Simulation summary

1. lanthanum neodymium copper oxide (LaNdCuO4) (I4mm): DFT-PBEsol volume 13.3 Å3/atom
2. BaTi2SnO6 (P4/mmm): DFT-PBEsol volume 12.2 Å3/atom
3. Mg2TiSiO6 (R3): DFT-PBEsol volume 9.5 Å3/atom
4. L10 AuAg (P4/mmm), +1% biaxial strain in the (100) plane: DFT-PBE volume 18.0 Å3/atom
5. WMoSe2Te2 (P-6m2), -0.75% biaxial strain in the (0001) plane: PBE+D3(BJ) volume 21.6 Å3/atom
6. ScGeSbTe4 (Cmme): MS2 volume 29.7 Å3/atom
7. hafnium zirconium oxide (HfZr3O8) (P-4m2), -0.8% biaxial strain in the (001) plane: SevenNet-0 (machine-learned potential) volume 11.5 Å3/atom
8. CoCuAl intermetallic (F-43m): PET-OMat-S (machine-learned potential) volume 14.1 Å3/atom
9. gallium aluminum oxide (Ga3AlO6) (R3), +3% biaxial strain in the (0001) plane: MACE-MPA-0 (machine-learned potential) volume 10.0 Å3/atom
10. SrPbZrTiO6 (P4mm), -3% uniaxial strain along [001]: MACE-MPA-0 (machine-learned potential) volume 13.7 Å3/atom
11. Zn4ZrSb2As2 (P4/mmm), -3% biaxial strain in the (001) plane: DFT-PBEsol volume 20.9 Å3/atom
12. Ga3Al3As5P (P3m1): PET-OMat-S (machine-learned potential) volume 23.2 Å3/atom
13. Ni4GeSi3 (R3): DFT-PBEsol volume 11.5 Å3/atom
14. ZnTiO2Cl2 (Pmm2): PBE+D3(BJ) volume 16.7 Å3/atom
15. Nd2Ni5Pb (Cmcm): DFT-PBE volume 18.1 Å3/atom
16. wurtzite ZnTe (P63mc): DFT-PBE volume 29.6 Å3/atom [experimental value: volume = 27.59 Å³/atom (diffraction)]
17. δ3-MoN, +1% biaxial strain in the (0001) plane: DFT-PBE volume 10.3 Å3/atom [experimental value: unstrained MoN (P63mc): volume = 10.01 Å³/atom (diffraction)]
18. wurtzite SiGe (P63mc), at 2 GPa: DFT-PBEsol volume 20.9 Å3/atom
19. AlF3 (Pm-3m), +0.75% biaxial strain in the (111) plane: DFT-PBEsol volume 11.8 Å3/atom [experimental value: unstrained AlF3 (R-3c): volume = 10.90 Å³/atom (diffraction)]
20. ruthenium cobalt nickel silicide (RuCo3NiSi10) (Cm), +1% uniaxial strain along [010]: DFT-r2SCAN volume 13.1 Å3/atom
21. aluminum gallium nitride (Al3GaN4) (Pm-3m), at 16 GPa: PET-OMat-S (machine-learned potential) volume 8.2 Å3/atom
22. silver gold oxide (AgAuO) (P4/mmm): revPBE volume 17.1 Å3/atom
23. C54 TiGe2 (Fddd): DFT-PBEsol volume 15.5 Å3/atom [experimental value: volume = 15.97 Å³/atom (diffraction)]
24. Sc2PtZn (Fm-3m): DFT-PBE volume 18.3 Å3/atom
25. terbium cobalt germanide (Tb3Co6Ge2) (Im-3m): DFT-PBE volume 15.6 Å3/atom
26. ZrSiO4 (Cmmm): DFT-PBE volume 10.5 Å3/atom [experimental value: ZrSiO4 (I41/amd): volume = 10.95 Å³/atom (diffraction)]
27. TaNbSb2O10 (Pm): DFT-PBEsol volume 13.8 Å3/atom
28. Sn2Ge5Si (P3m1): GFN1-xTB (tight binding) volume 26.0 Å3/atom
29. InBN2 (P3m1): DFT-PBEsol volume 10.6 Å3/atom
30. zirconium nickel silicide (ZrNi6Si6) (P6/mmm): DFT-PBEsol volume 12.0 Å3/atom
31. InPS4 (I-4): DFT-r2SCAN volume 24.9 Å3/atom [experimental value: volume = 23.87 Å³/atom (diffraction)]
32. Ti2P2As3Br3 (Cm): PBE+D3(BJ) volume 21.9 Å3/atom